Computed values

Measurements on MgTa2O6 (P42/mnm) find a volume of 11.38 Å³/atom (diffraction). At the MACE-MPA-0 (machine-learned potential) level, MgTa2O6 [Imm2, #44] shows a cell volume per atom of 12.5 Å3/atom.
According to GGA-PBEsol, Ga2AsPS6Se2 [P1] has a cell volume per atom of 23.5 Å3/atom.
According to MACE-MPA-0 (machine-learned potential), Y4AsBiSb2 [Cmmm, #65] has a cell volume per atom of 29.1 Å3/atom.
According to mBEEF, Zr2MoMg [P4/mmm] has a cell volume per atom of 20.3 Å3/atom.
According to GGA-PBEsol, CaRhAlSi2 [I-4m2, #119] has a cell volume per atom of 16.6 Å3/atom.
According to r2SCAN meta-GGA, Ca2AuO2Br [R-3m, #166] has a cell volume per atom of 19.8 Å3/atom.
According to GGA-PBEsol, Ba8Zn3Cd [C2/m] has a cell volume per atom of 41.0 Å3/atom.
At the HSE06 hybrid DFT level, BaZn2Si [R-3m, #166] shows a cell volume per atom of 24.1 Å3/atom.
According to r2SCAN meta-GGA, SrVF6 [R-3m, #166] (+1% biaxial strain in the (11-20) plane) has a cell volume per atom of 12.7 Å3/atom.
According to SOGGA, Hg3MgSeTe3 [Pmm2] has a cell volume per atom of 32.5 Å3/atom.
According to HSE06 hybrid DFT, MnOs2Al3 [Cmmm, #65] has a cell volume per atom of 13.7 Å3/atom.
In experiments on unstrained ScCu2In (Fm-3m), the volume is 16.09 Å³/atom (diffraction). At the MS-PBEl level, Heusler ScCu2In [Fm-3m] (+1% biaxial strain in the (001) plane) shows a cell volume per atom of 16.3 Å3/atom.